First-principles data

| compound | symmetry | system | experiment | theory | result |
|---|---|---|---|---|---|
| BaHfAs2 | R-3m | - | - | DFT-r2SCAN | shear modulus 44 GPa; Young's modulus 108 GPa |
| triclinic SnPbO2F4 | P-1 | - | - | DFT-r2SCAN | density 6.70 g/cm³; energy above competing phases 202 meV/atom; cohesive energy 3.86 eV/atom |
| tetragonal Pt2La2O5 | P42/m | - | - | DFT-r2SCAN | theoretical band gap 2.05 eV |
| orthorhombic CaSr2ONF (010) | Imm2 | - | - | DFT-r2SCAN | ionization potential 2.25 eV |
| rhombohedral Ta3Au2C2H2 | R-3m | - | - | DFT-r2SCAN | formation energy -0.27 eV/atom |
| rhombohedral Ir4Zr3 | R-3 | - | - | DFT-r2SCAN | volume 17.4 Å³/atom |
| orthorhombic Re6C2N | Cmcm | dilute Cu impurity | - | DFT-r2SCAN | heat of solution of Cu 2.28 eV; heat of solution of Cu at saturation 2.62 eV; change of volume by one atom of Cu -0.9 Å³; excess of the heat at saturation over that from the element 0.34 eV |
| monoclinic strontium metaborate | P21/c | - | - | DFT-HSE06 | magnetic moment 0.00 μB/atom |
| cubic TaNS | P213 | - | - | r2SCAN+rVV10 | bulk modulus 190 GPa |
| tetragonal ordered Sn0.1Ge0.9 | I-4 | - | Sn0.1Ge0.9 (alloy, Fd-3m): smallest direct gap = 0.53 eV (film, 59 nm, 82 K, photovoltage spectroscopy) | DFT-HSE06 | theoretical band gap 0.47 eV |
| beta-niobium subnitride | - | neutral niobium vacancy defect (Vac_Nb) | - | r2SCAN with the RPA's correction | energy of a vacancy of the least electronegative element with the RPA's correction 3.38 eV |
| Ag3SbS4 | Pmn21 | - | - | DFT-HSE06 | magnetic moment 0.00 μB/atom |
| monoclinic BiLu2O3Cl3 | P21/m | - | - | PBE0 | theoretical band gap 6.04 eV |
| orthorhombic ZrHf2Sc2Si3 | Cmcm | - | - | DFT-r2SCAN | mean energy of a set of vacancies 2.55 eV |
| rocksalt calcium monoselenide | - | - | - | DFT-r2SCAN | shear modulus 36 GPa; Young's modulus 88 GPa |
| tetragonal SnTiO3 | P42/n | - | - | r2SCAN+U | magnetic moment 0.00 μB/atom |
| trigonal Hg3Hf5N3 (0001) | P3m1 | - | - | DFT-r2SCAN | surface energy 0.92 J/m2 |
| GdAl | Pbcm | (011) surface | - | DFT-r2SCAN | work function 3.30 eV |
| tetragonal Sn3InNi4TaHf3 | P-4m2 | - | - | DFT-r2SCAN | shear modulus 86 GPa; Young's modulus 214 GPa |
| orthorhombic dilithium imide | Pnma | - | Li2NH (phase not stated): density = 1.48 g/cm³ | DFT-HSE06 | theoretical least direct gap 4.02 eV; density 1.44 g/cm³; energy above competing phases 15 meV/atom |
| hexagonal Mo6Ga2NaN9 | P-6 | - | - | DFT-r2SCAN | volume 11.8 Å³/atom |
| Ta4W2Re2O23 | R32 | - | - | r2SCAN+rVV10 | density 7.08 g/cm³; cohesive energy 6.69 eV/atom |
| tetragonal Ga4CuAs3S2 | I-4m2 | - | - | DD-r2SCANH with spin-orbit coupling | excess of the least direct gap over the band gap by DD-r2SCANH 0.00 eV |
| monoclinic VPtKO4 (001) | C2/m | - | - | r2SCAN+rVV10 | ionization potential 3.57 eV |